Al1 Zn3 (Imm2) was studied in GGA-PBEsol (remark: without LO-TO splitting), where its highest zone-center phonon equals 294 cm⁻¹. Within rVV10, CdI2-type SiS2 (P-3m1) (+1% uniaxial strain along [11-20]) (remark: without LO-TO splitting) is found to have a highest zone-center phonon of 538 cm⁻¹. In the lab, unstrained SiS2 (bulk chain structure of edge-sharing tetrahedra, Ibam) shows a highest zone-centre phonon of 630 cm⁻¹ (Raman). Within LDA, Al3 P5 Sb2 (I-4m2) (at 3 GPa) (remark: without LO-TO splitting) is found to have a highest zone-center phonon of 475 cm⁻¹. O8 Ti1 W2 (P-3m1) (on the lattice of HfW2O8) was studied in rVV10 (remark: doubtful: it relaxed to a cell whose proportions differ from the given one's by over 8%; without LO-TO splitting), where its highest zone-center phonon equals 960 cm⁻¹. Sc2InN3 (Cmcm) was studied in GGA-PBEsol (remark: without LO-TO splitting), where its highest zone-center phonon equals 573 cm⁻¹. Al1 N7 Sc6 (Immm) (-1.6% biaxial strain in the (001) plane) was studied in HSE (remark: without LO-TO splitting), where its highest zone-center phonon equals 748 cm⁻¹. Hf2 S2 Se4 V1 (C2) was studied in r²SCAN+rVV10 (remark: without LO-TO splitting), where its highest zone-center phonon equals 319 cm⁻¹. Zn3CdSSe2Te (P1) (+0.8% uniaxial strain along [001]) was studied in GGA-PBEsol (remark: without LO-TO splitting), where its highest zone-center phonon equals 289 cm⁻¹. As1 Cu1 Ga2 S2 (I-4m2) (-2% uniaxial strain along [100]) was studied in PET-MAD-S 1.6+D3(BJ) (machine-learned potential) (remark: without LO-TO splitting), where its highest zone-center phonon equals 348 cm⁻¹. Within PET-OMAD-S (machine-learned potential), Cd1 Hg3 S1 Te3 (Amm2) (remark: without LO-TO splitting) is found to have a highest zone-center phonon of 219 cm⁻¹. Within GGA-PBEsol, LaAuCdSb2 (P3m1) (remark: without LO-TO splitting) is found to have a highest zone-center phonon of 155 cm⁻¹. Within PET-OMat-S (machine-learned potential), Cs2Al2P2S (C2/m) (remark: without LO-TO splitting) is found to have a highest zone-center phonon of 422 cm⁻¹. Within HSE, In1 Mg2 Rh3 (Cmmm) (-1.5% uniaxial strain along [100]) (remark: without LO-TO splitting) is found to have a highest zone-center phonon of 313 cm⁻¹. Within SevenNet-l3i5 (machine-learned potential), B1 Zr2 (R3m) (remark: without LO-TO splitting) is found to have a highest zone-center phonon of 649 cm⁻¹. Mg1 O3 Sn1 (P2$_1$/m) (+3% biaxial strain in the (001) plane) was studied in r²SCAN+D3(BJ) (remark: without LO-TO splitting), where its highest zone-center phonon equals 743 cm⁻¹. Cu1 Hf1 In1 Ni1 (F-43m) (-1% biaxial strain in the (001) plane) was studied in GGA-PBEsol (remark: without LO-TO splitting), where its highest zone-center phonon equals 187 cm⁻¹. Hf2 Mo2 V1 (R-3m) (+3.6% uniaxial strain along [11-20], other dimensions held) was studied in HSE (remark: without LO-TO splitting), where its highest zone-center phonon equals 233 cm⁻¹. Ba1 F6 W1 (Fm-3m) (+2% uniaxial strain along [001], other dimensions held) was studied in GGA-PBEsol (remark: without LO-TO splitting), where its highest zone-center phonon equals 616 cm⁻¹. Within PET-OMat-S (machine-learned potential), Sb1 Te2 (C2/m) (remark: without LO-TO splitting) is found to have a highest zone-center phonon of 167 cm⁻¹. Within PET-OMat-S (machine-learned potential), Co1 La1 Y1 (Immm) (+1.6% uniaxial strain along [100], other dimensions held) (remark: without LO-TO splitting) is found to have a highest zone-center phonon of 173 cm⁻¹. Bi4 Cd2 Si1 Sn1 (I-42m) was studied in r²SCAN (remark: without LO-TO splitting), where its highest zone-center phonon equals 296 cm⁻¹. Within MACE-MPA-0 (machine-learned potential), Co3InN (Pm-3m) (remark: without LO-TO splitting) is found to have a highest zone-center phonon of 311 cm⁻¹. Within r²SCAN, Ru2Al3 (I4/mmm) (-2% uniaxial strain along [100]) (remark: without LO-TO splitting) is found to have a highest zone-center phonon of 413 cm⁻¹. Within PET-MAD-S 1.6 (machine-learned potential), Cd1 F6 Pb1 (R-3) (+3% biaxial strain in the (0001) plane, other dimensions held) (remark: without LO-TO splitting) is found to have a highest zone-center phonon of 550 cm⁻¹. Within EAM (force field), L12 TaCo$_3$ (Pm-3m) (+0.8% biaxial strain in the (111) plane) (remark: without LO-TO splitting) is found to have a highest zone-center phonon of 281 cm⁻¹. As3 Ga1 In3 Sb1 (Amm2) was studied in LDA (remark: without LO-TO splitting), where its highest zone-center phonon equals 237 cm⁻¹. Be1 N2 Sr2 (I4/mmm) was studied in r²SCAN (remark: without LO-TO splitting), where its highest zone-center phonon equals 1214 cm⁻¹. Within N12, AgGeSeF (P4/nmm) (remark: without LO-TO splitting) is found to have a highest zone-center phonon of 248 cm⁻¹. Within HSE, Ga2 Sb1 (P6$_3$/mmc) (+1.2% uniaxial strain along [0001]) (remark: without LO-TO splitting) is found to have a highest zone-center phonon of 132 cm⁻¹. Cu3 Mg2 S4 Te1 (R3m) was studied in GGA-PBEsol (remark: without LO-TO splitting), where its highest zone-center phonon equals 402 cm⁻¹. Within HSE, Al1 In2 N1 P2 (I-4m2) (remark: without LO-TO splitting) is found to have a highest zone-center phonon of 492 cm⁻¹. Within r²SCAN, Be3 Mg1 Se1 Te3 (R3m) (-0.8% uniaxial strain along [0001]) (remark: without LO-TO splitting) is found to have a highest zone-center phonon of 538 cm⁻¹.